Computed values

DFT-HSE06 predicts that Na<sub>2</sub>AgCl<sub>3</sub> (Immm, no. 71) (ε<sub>biax</sub> = +2% in the (001) plane, all other strains zero) has a calculated electronic band gap of 3.97 eV.
In experiments on unstrained HfO2 (monoclinic, P21/c), the band gap is 5.8 eV. HISS+SOC predicts that monoclinic HfO<sub>2</sub> (P2<sub>1</sub>/c, no. 14) (shear strain of +3% between the [100] and [010] directions) has a calculated electronic band gap of 6.52 eV.
B3LYP gives Zn<sub>3</sub>SSe<sub>2</sub> (I-4m2, no. 119) ((001) biaxial strain, ε = +1.6%) a calculated electronic band gap of 2.80 eV.
In experiments on unstrained MgSe (zinc blende, F-43m), the band gap is 4.05 eV (300 K). DFT-HSE06 predicts that MgSe (R3m) (+1% uniaxial strain along [1-100]) has a calculated electronic band gap of 3.60 eV.
DFT-PBEsol predicts that tetragonal SiS<sub>2</sub> (I-42d, no. 122) ((110) biaxial strain, ε = +1.6%) has a calculated electronic band gap of 2.97 eV.
DFT-HSE06 gives BaCdSe<sub>2</sub> (P6<sub>3</sub>/mmc, no. 194) a calculated electronic band gap of 1.92 eV.
HSE12 gives SrMgSn<sub>3</sub> (I-4m2, no. 119) a calculated electronic band gap of 0.00 eV.
HSEsol+SOC predicts that BaPtZn<sub>2</sub>Si (I4mm, no. 107) has a calculated electronic band gap of 0.00 eV.
r2SCANh predicts that SiSn (P3m1, no. 156) has a calculated electronic band gap of 1.05 eV.
Measurements on unstrained NiSi (Pnma) find a band gap of 0 eV (a metal, no gap). DFT-HSE06 predicts that B20 NiSi (P2<sub>1</sub>3, no. 198) (under uniaxial strain of -1.2% in the [111] direction) has a calculated electronic band gap of 0.00 eV.
BEEF-vdW predicts that AlB (R-3m) (on the lattice of MgB) has a calculated electronic band gap of 0.00 eV.
DFT-HSE06 predicts that YCuSi (P-62m, no. 189) has a calculated electronic band gap of 0.00 eV.
B1WC predicts that AlPS<sub>4</sub> (I-4, no. 82) ((001) biaxial strain, ε = +0.5%) has a calculated electronic band gap of 3.53 eV.
DFT-r2SCAN predicts that Sr<sub>2</sub>MgZn (P4mm, no. 99) has a calculated electronic band gap of 0.00 eV.
DFT-HSE06 predicts that Mg<sub>4</sub>Sn<sub>3</sub>GeN<sub>8</sub> (P1, no. 1) has a calculated electronic band gap of 2.68 eV.
evGW@r2SCAN predicts that SrCaNCl (P-6m2) has a calculated electronic band gap of 3.97 eV.
DFT-HSE06 gives NaLaHgBr<sub>6</sub> (P312, no. 149) (under 1 GPa) a calculated electronic band gap of 3.18 eV.
r2SCAN+SOC gives SrEuIr<sub>4</sub>Ge<sub>4</sub> (Cmmm, no. 65) a calculated electronic band gap of 0.00 eV.
DFT-r2SCAN gives HgGa<sub>4</sub>Sb<sub>4</sub>Te (R3m, no. 160) (under uniaxial strain of -2% in the [11-20] direction) (remark: doubtful: the gap is so narrow that the bands may be crossed or inverted) a calculated electronic band gap of 0.08 eV.
AM05 gives CsKLi<sub>2</sub>ZrSe<sub>4</sub> (P2, no. 3) a calculated electronic band gap of 2.50 eV.
HSE03 gives Ti<sub>4</sub>RuAg (P4/mmm, no. 123) a calculated electronic band gap of 0.00 eV.
DFT-HSE06 gives SrZn<sub>2</sub>Pd<sub>3</sub> (P6/mmm, no. 191) a calculated electronic band gap of 0.00 eV.
DFT-HSE06 predicts that CdSnTe<sub>2</sub> (R-3m, no. 166) has a calculated electronic band gap of 0.00 eV.
DFT-HSE06 predicts that Ta<sub>2</sub>ZrC<sub>3</sub> (Immm, no. 71) has a calculated electronic band gap of 0.00 eV.